[r2SCAN] cubic Ba2AlPaO6 [Fm-3m, cubic]: average volume per atom = 14.2 Å^3/atom
[r2SCAN+rVV10] orthorhombic rubidium selenide [Pnma, orthorhombic]: average volume per atom = 37.7 Å^3/atom; vs experimental value: Rb2Se (Fm-3m): volume = 42.97 Å³/atom (diffraction)
[r2SCAN+U] NaMoF4 [P21/c]: average volume per atom = 14.0 Å^3/atom
[r2SCAN] orthorhombic EuLu2Pt2 [Cmmm, orthorhombic]: average volume per atom = 25.3 Å^3/atom
[r2SCAN] tetragonal vanadium diantimonide [I4/mcm, tetragonal], spin-unpolarized: average volume per atom = 20.1 Å^3/atom; vs experimental value: VSb2 (I4/mcm): volume = 20.18 Å³/atom (293 K, diffraction)
[PBE] Ru2MnSb [Fm-3m]: average volume per atom = 15.2 Å^3/atom
[PBE] orthorhombic Fe10Zn3Al3C2 [Pmm2, orthorhombic]: average volume per atom = 11.4 Å^3/atom
[r2SCAN] BP3N6 [P21]: average volume per atom = 9.0 Å^3/atom
[r2SCAN] LiFe6Ge6 [P6/mmm]: average volume per atom = 13.6 Å^3/atom
[PBE] tetragonal MoAl [P4/nmm, tetragonal]: average volume per atom = 15.4 Å^3/atom
[r2SCAN+rVV10] β-gallium telluride: average volume per atom = 30.4 Å^3/atom; vs experimental value: GaTe (C2/m): volume = 29.94 Å³/atom (diffraction)
[r2SCAN] cubic lithium hydrosulfide [P213, cubic]: average volume per atom = 16.2 Å^3/atom; vs experimental value: LiHS (Ama2): volume = 15.90 Å³/atom (diffraction)
[r2SCAN] tetragonal LiMnP [P4/nmm, tetragonal]: average volume per atom = 15.8 Å^3/atom
[r2SCAN+rVV10] monoclinic K2CaY2Se5 [P2/m, monoclinic]: average volume per atom = 28.1 Å^3/atom
[r2SCAN+U+rVV10] monoclinic MoO(OH)2·H2O [Pc, monoclinic]: average volume per atom = 8.0 Å^3/atom
[r2SCAN+rVV10] monoclinic diamminenickel(II) iodide [Cm, monoclinic]: average volume per atom = 14.7 Å^3/atom
[PBE] orthorhombic Li2Ir3B2 [Pbam, orthorhombic]: average volume per atom = 11.4 Å^3/atom
[HSE06] orthorhombic Li2SrBeF6 [F222, orthorhombic]: average volume per atom = 12.6 Å^3/atom
[r2SCAN] tetragonal cobalt(II) selenide [P4/nmm, tetragonal]: average volume per atom = 19.3 Å^3/atom; vs experimental value: CoSe (P63/mmc): volume = 15.12 Å³/atom (diffraction)
[r2SCAN] HfTaMoRe3 [P-3m1]: average volume per atom = 16.9 Å^3/atom
[r2SCAN] HfPdAl [P63/mmc]: average volume per atom = 17.0 Å^3/atom
[r2SCAN] monoclinic ThTa2O7 [C2/m, monoclinic]: average volume per atom = 12.5 Å^3/atom
[r2SCAN] trigonal SnNb3S6 [P-3m1, trigonal]: average volume per atom = 20.8 Å^3/atom
[r2SCAN] tetragonal Lu2TlPb2 [P4/mbm, tetragonal]: average volume per atom = 27.9 Å^3/atom